Calculations on Zr4AgCu in C2/m, No. 12 with PBEsol yield a lattice constant a of 11.81 Å, a lattice constant b of 3.216 Å, a lattice constant c of 6.461 Å, a density of 7.541 g/cm³, a mean distance to the nearest neighbour of 2.876 Å and a β of the conventional cell of 105.8 °. Calculations on the (11-20) surface of Co2NiSi6 in P-3m1 (7.5 Å film) with PBEsol yield a calculated band gap of 0.00 eV. Calculations on hexagonal Gd2O3 in P-3m1 with r2SCAN+rVV10 yield a magnetic moment of 2.80 μB/atom. With PBE, we obtain for Ge_B in calcite-type aluminium orthoborate (1 in 8) a substitution energy of 5.85 eV. When SiC (F-43m) is measured, the static permittivity is 9.7 (3C, 300 K). With PBEsol, we obtain for 3C-carborundum in F-43m, No. 216 (remark: doubtful) a static dielectric constant of 10.4. Calculations on LaYGeO5 in Pc, No. 7 with PBE yield a lattice constant a of 9.497 Å, a lattice constant b of 7.248 Å, a lattice constant c of 7.003 Å and a β of the conventional cell of 105.5 °. When TiO2 (P42/mnm) is measured, the volume is 10.39 Å³/atom (300 K, diffraction). With r²SCAN, we obtain for titanium(IV) oxide(B) a volume of 12.0 Å³/atom. Calculations on Mg2SnZnO4 in P4/mmm with PBE yield a formation energy of -1.63 eV/atom. With PBEsol, we obtain for a Na2CdSnS4(001) slab in I-42m, No. 121 (13.1 Å film) an electron affinity of 5.48 eV. Calculations on a neutral Mo-on-Si antisite (next to 3 Mo, 5 Si and 2 W) in W2MoSi6 in C222 (36-atom cell) with PBEsol yield a mean outward shift of the defect site's first shell of neighbours of 0.019 Å and a largest shift of a host atom of 0.072 Å. Calculations on a sheet of Ga2TeSe in P-3m1 (1 layer) with PBE+D3(BJ) (remark: doubtful) yield an ionization potential of 5.08 eV. Calculations on Li_Mg (site 1 of 2) in MgZn2O3 in P3m1, No. 156 (1 in 6) with r²SCAN yield a substitution energy of 3.66 eV.